Y2FeAl4Ge2 (I4/mmm): theory against experiment

### Lattice constant a
| source | value | notes |
|---|---|---|
| expt. | 4.138 Å | polycrystal, powder XRD |
| DFT (PBEsol) | 4.087 Å | calculated |
| r2SCAN meta-GGA | 4.122 Å | calculated |

### Lattice constant c
| source | value | notes |
|---|---|---|
| expt. | 19.602 Å | polycrystal, powder XRD |
| DFT (PBEsol) | 19.52 Å | calculated |
| r2SCAN meta-GGA | 19.59 Å | calculated |